crystal  space group  case  experiment  theory  remark  result
MoPBr  P63mc  -  -  PET-MAD-S 1.6+D3(BJ) (machine-learned potential)  -  wavenumber of the lowest-lying optical phonon at the Brillouin zone centre (negative if imaginary) 26.38 cm^-1
TlBiF4 (thallium bismuth fluoride)  P2_1, No. 4  -  -  rSCAN  -  computed widest gap in the density of states around E_F 4.067 eV; computed occupied-unoccupied gap 4.067 eV
Ba3SrS4  Pm-3m  -  -  GGA-PBE  -  average volume per atom 32.3 Å3/atom
Na3Au3Sb2 (sodium gold antimonide)  R-3m, No. 166  -  -  PET-MAD-S 1.6 (machine-learned potential)  -  enthalpy of formation -0.42 eV/atom
YAlO3 (yttrium aluminum oxide)  R-3c, No. 167  -  YAlO3 (perovskite, Pnma): formation enthalpy -1813.4 kJ/mol (298 K)  BLYP  -  enthalpy of formation -3.59 eV/atom
LiSrSb (lithium strontium antimonide)  Pnma, No. 62  (010) face, film 4.7 angstroms in thickness  -  DFT-LDA  -  mean nearest-neighbour distance 2.861 Å; film thickness (nucleus to nucleus) 2.939 Å; shortest interatomic distance 2.803 Å
B2 CoAl  Pm-3m  -  a = 2.87 Å (β, cP2), density 6.14 g/cm³ (B2, from lattice parameters)  GGA-PBE  -  a-axis lattice constant 2.857 Å; ρ_calc 6.118 g cm⁻³; mean nearest-neighbour distance 2.474 Å; shortest interatomic distance 2.474 Å
Ga4P3N  P-43m  -  -  GGA-PBE  -  enthalpy of formation -0.28 eV/atom
(010) Pb3SSeTe surface  Imm2, No. 44  film 12.6 angstroms in thickness  -  PET-OMat-S (machine-learned potential)  -  surface energy per unit area 0.07 J/m2
Si6C5Ge  Pmm2  neutral Ge-on-C antisite (site 1 of 3), 48-atom cell  -  GGA-PBEsol  -  density of states N(E) averaged over approximately E_F ± 0.4 eV 0.081 states/eV per atom
CoCuSi2 (cobalt copper silicide)  Pmc2_1, No. 26  -  -  DFT-LDA  -  density of states N(E) averaged over approximately E_F ± 0.2 eV 0.319 states/eV per atom
NiAs2 (nickel arsenide)  -  (111)-oriented film, approx. thickness 10 Å, Bi instead of the outermost As  -  GGA-PBEsol  -  mean nearest-neighbour distance 2.509 Å; separation of the outermost nuclei along the surface normal 9.283 Å; nearest-neighbour separation between a substitutional atom and the host film 2.746 Å
ordered WS1.5Se0.5  Cm, No. 8  isolated sheet, 3-layer-thick film  -  PBE+D3(BJ)  -  computed energy gap 0.72 eV
(010) Ti2Al2CN surface  Imm2, No. 44  film 6.2 angstroms in thickness  -  GGA-PBE  -  density of states N(E) averaged over approximately E_F ± 0.2 eV 0.619 states/eV per atom
ordered Mg0.875Zn0.125O  P2/m, No. 10  neutral magnesium vacancy defect (Vac_Mg) (site 2 of 5), 32-atom simulation cell  -  GGA-PBE  -  M_tot per cell 1.999 Bohr magnetons; largest on-site spin moment 0.247 Bohr magnetons
NbAs2 (niobium arsenide)  C2/m, No. 12  (110) face, film 6.2 angstroms in thickness  -  GGA-PBEsol  -  electron work function 4.99 eV
MgZn2Cd3O6 (magnesium zinc cadmium oxide)  C2, No. 5  -  -  GGA-PBEsol  -  computed energy gap 0.28 eV
beta-Sn3N4  -  -  Sn3N4 (Fd-3m): band gap 1.6 eV (powder, soft X-ray absorption and emission spectroscopy)  HSE  -  computed widest gap in the density of states around E_F 1.064 eV; computed occupied-unoccupied gap 1.064 eV
Cs2HfCl6  Fm-3m  (111) surface, 11.9 Å film  -  HSE06@PBE  -  VBM depth below vacuum 7.81 eV
RuP  -  (100) film, about 8 Å thick, with Sb for the outermost P  -  GGA-PBE  -  electron work function 4.32 eV
W3S5Te  -  neutral tungsten vacancy defect (Vac_W) (next to 5 S and 1 Te) in a sheet, 27 atoms per supercell, pure elements as reference  -  GGA-PBEsol  -  formation energy E_f 6.01 eV
(11-20) ordered Mg0.5Zn0.5Se surface  R3m, No. 160  film 8.2 angstroms in thickness  -  PBE+D2  -  electron affinity χ 3.64 eV
PdNiGe2 (palladium nickel germanide)  Pmm2, No. 25  (110) face, film 4.8 angstroms in thickness  -  GGA-PBE  -  electron work function 4.64 eV
Ir-Al compound Ir3Al  Pm-3m, No. 221  neutral aluminum vacancy defect (Vac_Al), Ir-rich environment, 32 atoms per supercell  -  GGA-PBEsol  -  formation energy E_f 2.55 eV
(110) ZB GaAs surface  -  film 22.4 angstroms in thickness  bulk GaAs (zincblende, F-43m): band gap 1.42 eV (300 K, spectroscopic ellipsometry)  HSE06@PBE  -  computed minimum direct energy gap 1.119 eV
PdNiSi2  -  (010) film, about 11 Å thick (on the ordered crystal's own axes), with Ge for the outermost Si  -  GGA-PBEsol  -  density of states N(E) averaged over approximately E_F ± 0.2 eV 0.430 states/eV per atom
zinc-blende ZnO  -  -  ZnO (hexagonal, P63mc): formation enthalpy -351 kJ/mol (298 K)  AM05  doubtful: it includes the strain energy of another functional's geometry  enthalpy of formation -1.37 eV/atom
Be  P6_3/mmc, No. 194  neutral lattice vacancy (Vac_Be), 72 atoms per supercell, pure elements as reference  Be (hcp, P63/mmc): vacancy formation energy 0.86 eV  r²SCAN  doubtful  formation energy E_f 0.96 eV
Al-Cu compound Al2Cu  P-3m1, No. 164  neutral copper vacancy defect (Vac_Cu), 27-atom simulation cell  -  GGA-PBE  -  density of states N(E) averaged over approximately E_F ± 0.4 eV 0.294 states/eV per atom
ScAl2N3 (scandium aluminum nitride)  Cc, No. 9  -  -  MACE-MPA-0 (machine-learned potential)  -  enthalpy of formation -1.51 eV/atom
CuAu-ordered GaSb0.5As0.5  P-4m2, No. 115  -  GaSb0.5As0.5 (alloy, F-43m): band gap 0.81 eV  r²SCAN  -  computed energy gap 0.31 eV
ZrWC2 (zirconium tungsten carbide)  P-6m2, No. 187  (11-20) face, film 6.1 angstroms in thickness  -  GGA-PBEsol  -  mean nearest-neighbour distance 2.081 Å; film thickness (nucleus to nucleus) 4.827 Å; shortest interatomic distance 1.976 Å